MACE-MPA-0 (machine-learned potential) gives Sb (#139) an average volume per atom of 27.1 A^3/atom. In the lab, Sb (R-3m) shows a volume of 30.14 Å³/atom (diffraction).

DFT-PBEsol gives InAl4Sb5 (I-4m2) (-1.6% biaxial strain in the (001) plane) a computed direct band gap of 1.045 eV.

r2SCAN+SOC predicts that NiPSe₃ (#12) (remark: not the ground state) has a net magnetic moment μ of 0.40 Bohr magnetons per atom.

DFT-HSE06 predicts that Y₃Zr (#221) has a lowest optical phonon frequency at Γ (imaginary shown as negative) of 70.75 cm⁻¹.

GFN1-xTB (tight binding) gives Pb₆SeSTe₄ (#12) a bulk modulus B of 99 GPa.

r2SCAN-L predicts that Sr₂Pt₂GaGe (#99) has a ΔH_f of -0.72 eV per atom.

DFT-PBEsol gives CdPdAu₆ (#139) an average volume per atom of 16.9 A^3/atom.

DFT-PBEsol predicts that kesterite Cu₂ZnSnSe₄ (#82) (at 1.5 GPa) has a lowest optical phonon frequency at Γ (imaginary shown as negative) of 55.89 cm⁻¹, a mean phonon thermal conductivity κ_ph at a temperature of 300 K of 7.595 W/(m K), a lattice thermal conductivity κ_⊥ (normal to c) at 300 K of 7.630 W/(m K), a c-axis lattice thermal conductivity at 300 K of 7.526 W/(m K) and a directionally averaged lattice thermal conductivity at 300 K without isotope scattering of 7.720 W/(m K). Experimentally, Cu2ZnSnSe4 (I-4) at ambient pressure has a thermal conductivity of 3.2 W/(m K).

DFT-PBEsol gives half-Heusler TaIrGe a C44 of 101.2 GPa, a polycrystalline Poisson's ratio ν (Hill average) of 0.334, a speed of sound (longitudinal, polycrystalline) of 4.821 km s⁻¹, a transverse sound velocity v_t of the polycrystalline aggregate of 2.410 km s⁻¹ and a Debye temperature (elastic) of 309.2 K.

DFT-r2SCAN gives Be₂STe (#122) (ε_biax = +2.4% in the (001) plane) an average volume per atom of 18.7 A^3/atom.

r2SCAN+SOC predicts that Cd3Sn3Bi2AsSb3 (Cm) has a density of states N(E) averaged over approximately E_F ± 0.4 eV of 0.205 states/eV per atom.

DFT-HSE06 gives RhCu (#166) (at the lattice parameters of PtCu) a net magnetic moment μ of 0.31 Bohr magnetons per atom.

PET-OMat-S (machine-learned potential) predicts that InGa₃Al₄As₈ (#160) has a bulk modulus B of 61 GPa.

HSE06+D3 gives RuO4 (C2/c) a computed direct band gap of 3.927 eV.

DFT-PBEsol gives Ta₃Nb₄ (#139) (ε_biax = -0.75% in the (110) plane) a computed band-gap energy of 0.00 eV.

DFT-r2SCAN gives Cs₂MgPbCl₆ (#225) an average volume per atom of 30.7 A^3/atom.